First-principles data

crystal  symmetry  system  expt.  theory  remark  calculated lowest direct band-gap energy E_dir [eV]
B₂NAs  P6̄m2  on the lattice of B2NP  -  HSE  doubtful: the step to a band edge, which was taken from another method's bands, may not hold here  0.505
cubic CsPbCl3  Pm-3m  -  -  PBE+D3(BJ)  -  1.993
PbTiO3  I4/mcm  -  -  revPBE  -  1.613
AuCs₃Te  P6₃/mmc  at 1 GPa  -  GGA-PBE  -  1.838
Tl₂N₂O₃S₃  Pm  on the lattice of Cs2N2O3S3  -  RPBE  -  1.010
ordered Cd₀.₂₅Zn₀.₇₅O  Cm  -1% uniaxial strain along [100]  Cd0.25Zn0.75O (alloy, P63mc): band gap 2.46 eV (film, near-band-edge luminescence)  HSE06@PBE  -  1.886
ScN (scandium nitride)  P6̄m2  -  ScN (rock-salt, Fm-3m): smallest direct gap 2.1 eV  HSE  -  0.922
K2CdHgF6  P4/mmm  at 4.5 GPa  -  GGA-PBE  -  3.294
PbBr2  Cmce  -1% biaxial strain in the (001) plane  unstrained PbBr2 (Pnma): band gap 4.1 eV (8 K, two-photon excitation spectroscopy)  GW (G₀W₀@PBE)  -  3.744
Na₂SeO₄ (sodium selenate)  Fddd  +0.8% uniaxial strain along [001]  -  HSE  -  5.314
LaNbO4  I41/a  -  LaNbO4 (monoclinic fergusonite, C2/c): band gap 4.35 eV (powder, UV-vis diffuse reflectance)  rVV10  -  4.201
zinc-blende AlP  F-43m  -  smallest direct gap 3.63 eV (zincblende, 4 K, optical)  GW (G₀W₀@PBE)  -  3.935
ordered AlSeCl₀.₅Br₀.₅  Pmm2  +2.4% biaxial strain in the (001) plane, other dimensions held  -  LDA  -  1.424
wurtzite aluminum nitride  P6₃mc  -2.4% uniaxial strain along [11-20], other dimensions held  unstrained AlN (hexagonal, P63mc): band gap 6.0 eV  HSE06@PBE  -  5.837
21R-SiC  R3m  -  SiC (3C, F-43m): smallest direct gap 6.0 eV (298 K)  WC  -  2.870
AuSbS2  C2/c  on the lattice of AgSbS2  -  HSE  -  1.608